Compound; Space group; Case; Functional; Remark; Result; expt.
Cd₅S₄Se; I4̄m2; -; PET-OMAD-S (machine-learned potential); -; formation enthalpy -0.62 eV/atom; -
rhombohedral perovskite LaGaO₃; -; -; DFT-PBEsol; -; "density ρ 7.282 g/cm3; nearest-neighbor distance averaged over all atoms 2.060 Å; cell parameter a 5.526 Å; lattice parameter c 13.28 Å; average nearest-neighbor distance at the 6-coordinate Ga site 1.975 Å"; "a = 5.579, c = 13.54 Å (high-temperature, LaAlO3 type, high-temperature phase, hexagonal axes); LaGaO3 (perovskite, Pnma): density 7.208 g/cm³ (from unit-cell volume)"
CdGeAs₂; Aem2; -; SevenNet-l3i5 (machine-learned potential); -; atomic volume 26.5 A^3/atom; -
cubic GaN; -; -; optB86b-vdW; -; compression modulus 181 GPa; GaN (wurtzite, P63mc): bulk modulus 204 GPa
ZrTi2N3; Immm; -3% uniaxial strain along [010]; RPBE; -; mean density of states in a window of roughly ±0.2 eV centred on E_F 0.414 states/eV per atom; -
epsilon-FeSi; P213; +1.6% biaxial strain in the (001) plane, other dimensions held; SevenNet-l3i5 (machine-learned potential); without LO-TO splitting; top zone-centre optical mode 371 cm^-1; unstrained FeSi (cubic B20, P213): highest zone-centre phonon 454 cm⁻¹ (single crystal, 4 K, far-infrared reflectivity)
YAl2GaN4; Cmmm; +4.5% biaxial strain in the (010) plane, other dimensions held; DFT-PBE; -; "directionally averaged hole effective mass (harmonic mean) 0.666 m_e; strain energy E_s 45.15 meV atom⁻¹; mean in-plane normal stress in the tension-positive convention 13.50 GPa"; -
YAl2N3; Cmc21; +2% uniaxial strain along [010]; HSE06@PBE; -; theoretical E_gap 3.68 eV; -
ZrVW; Imma; -1.2% biaxial strain in the (010) plane; DFT-PBE; -; atomic volume 17.4 A^3/atom; -
ilmenite KSbO₃; -; -; SevenNet-0+D3(BJ) (machine-learned potential); -; formation enthalpy -1.77 eV/atom; -
HfGe₅N₈; I4̄; -; DFT-PBE; -; electron effective mass m* 0.20 m_e; -
ZnCd3S3Se; P1; P1 order with 46% unlike pairs; Stillinger-Weber (force field); -; atomic volume 24.2 A^3/atom; -
AlGaMgO4; R3m; -; SevenNet-l3i5+D3(BJ) (machine-learned potential); -; formation enthalpy -2.45 eV/atom; -
ZrTi₃NbN₅; I4mm; (001)-plane biaxial strain: +2.4%, cell clamped out of plane; LAK; -; theoretical E_gap 0.00 eV; -
Sn₂S₃Se; Imm2; uniaxial strain ε = +2.4% along [100]; PET-OMAD-S (machine-learned potential); -; atomic volume 24.0 A^3/atom; -
Al₄P₃As; Amm2; -; DFT (LDA); -; theoretical E_gap 1.18 eV; -